Calculated properties

| compound | space group | system | method | result | measured |
|---|---|---|---|---|---|
| rock-salt BeO | - | - | PET-OMAD-S (machine-learned potential) | volume 5.9 Å³ per atom | BeO (P63mc): volume 6.90 Å³/atom (diffraction) |
| InGaNAs | Pm, no. 6 | [010] axis strained by +1%, remaining dimensions unchanged | DFT-PBEsol | mean distance to the nearest neighbour 2.149 Å; shortest distance from Ga to its first shell of neighbours 1.983 Å; longest distance from Ga to its first shell of neighbours 2.150 Å | - |
| BN | Fmm2 | - | r2SCAN+rVV10 | electron effective mass 0.46 electron masses | - |
| tetragonal ZrOS | P4/nmm, no. 129 | biaxial ε_∥ = +1%, (001) plane | DFT-PBE | theoretical smallest direct gap 0.866 eV | - |